DFT results

At the DFT (r2SCAN) level, Ge1 P1 Tl1 (P3m1, no. 156) shows an average volume per atom of 26 Å3/atom.

According to DFT (r2SCAN), calcium ferrite-type CaAl₂O₄ ((001)-plane biaxial strain: +1.5%) has an average volume per atom of 10 Å3/atom. Experimentally, unstrained CaAl2O4 (P21/c) has a volume of 12.76 Å³/atom (diffraction).

According to SevenNet-0 (machine-learned potential), C3 Cs1 Mn1 N3 (Fm-3m, no. 225) has an average volume per atom of 16 Å3/atom.

According to DFT (r2SCAN), Ag1 As1 Cs1 Rb1 (P2₁/m, no. 11) has an average volume per atom of 35 Å3/atom.

At the revTPSS level, Bi1 Rh1 Se1 (P2₁3, no. 198) (at a pressure of 1.5 GPa) shows an average volume per atom of 21 Å3/atom.

According to MACE-MPA-0 (machine-learned potential), PuAl3 (Pm-3m) has an average volume per atom of 19 Å3/atom.

At the r²SCAN+D3(BJ) level, Xe (P6₃/mmc, no. 194) (at a pressure of 4 GPa) shows an average volume per atom of 42 Å3/atom.

At the DFT (PBEsol) level, Gd1 Mn1 Si1 (P4/nmm, no. 129) ((100)-plane biaxial strain: -1%) shows an average volume per atom of 18 Å3/atom.

According to DFT (PBEsol), AgCu3Al3 (I4mm) has an average volume per atom of 14 Å3/atom.

At the EAM (force field) level, Ta5Mo (Cmmm) (at 16 GPa) shows an average volume per atom of 16 Å3/atom.

According to DFT (r2SCAN), Au1 Cs1 Te3 U1 (Cmcm, no. 63) has an average volume per atom of 36 Å3/atom.

At the DFT (PBEsol) level, Al1 Ga1 In5 Sb7 (R3m, no. 160) shows an average volume per atom of 26 Å3/atom.

According to MACE-MPA-0+D3(BJ) (machine-learned potential), C₁₆H₁₀ZnN₄S₄ (C2, no. 5) (remark: doubtful: it relaxed to a cell whose proportions differ from the given one's by over 8%) has an average volume per atom of 12 Å3/atom.

At the MACE-MPA-0 (machine-learned potential) level, Dy2 Ir1 Ru3 Si4 (C222, no. 21) shows an average volume per atom of 17 Å3/atom.

At the DFT (r2SCAN) level, Al2 As5 In6 Sb3 (R3m, no. 160) (at a pressure of 4 GPa) shows an average volume per atom of 28 Å3/atom.

According to PET-MAD-S 1.6+D3(BJ) (machine-learned potential), Zr4N4AtI3 (P-1) has an average volume per atom of 24 Å3/atom.